Calculations on BaAlGeH (P3m1) with LDA yield a computed direct band gap of 1.229 eV.
With PET-OMat-S (machine-learned potential), we obtain for Ni<sub>3</sub>Fe (R-3m) an average volume per atom of 11 Å3/atom. When Ni3Fe (Pm-3m) is measured, the volume is 11.14 Å³/atom (diffraction).
With r²SCAN, we obtain for cubic perovskite YAlO3 (Pm-3m) a ΔE<sub>f</sub> of -3.6 eV/atom. Experimentally, YAlO3 (perovskite, Pnma) has a formation enthalpy of -1813.4 kJ/mol (298 K).
Calculations on anatase TiO<sub>2</sub> (I4<sub>1</sub>/amd) (uniaxial [001] strain of +2%, laterally clamped) with PET-OMAD-S (machine-learned potential) yield a lowest ω<sub>opt</sub>(Γ) (< 0 if imaginary) of 118.7 1/cm.
Calculations on ZrSSe (P3m1) with PBE+D3(BJ) yield a ΔE<sub>f</sub> of -1.5 eV/atom.
Calculations on InGaPAs (R3m) with PBE+D3(BJ) (remark: doubtful: the pseudopotential, basis or grid may have caused an error) yield a lowest ω<sub>opt</sub>(Γ) (< 0 if imaginary) of -48.80 1/cm.
Calculations on γ-CuTi-type ZrAg with GGA-PBEsol yield a near-Fermi-level density of states (DOS, window half-width ≈ 0.2 eV) of 0.559 states/eV per atom and a ⟨v<sub>F</sub>⟩ of 4.956 10⁵ m/s.
Calculations on MoVTe<sub>4</sub> (P-6m2) with r²SCAN (remark: doubtful: it includes the strain energy of another functional's geometry) yield a ΔE<sub>f</sub> of -0.4 eV/atom.
With GGA-PBEsol, we obtain for InAl<sub>3</sub>P<sub>2</sub>As<sub>2</sub> (I2<sub>1</sub>2<sub>1</sub>2<sub>1</sub>) a ΔE<sub>f</sub> of -0.4 eV/atom.
With HSE06@PBE, we obtain for Cd<sub>4</sub>Se<sub>3</sub>Te (Cm) (strained +3.38% in shear between [010] and [100]) a computed bandgap energy of 1.0 eV.
With PET-OMat-S (machine-learned potential), we obtain for LaYAl<sub>2</sub>O<sub>6</sub> (I-42m) ((001) biaxial strain, ε = +2.4%) an average volume per atom of 11 Å3/atom.
With PET-OMAD-S (machine-learned potential), we obtain for Cd2 S1 Se1 Te2 Zn2 (P3m1, no. 156) an average volume per atom of 27 Å3/atom.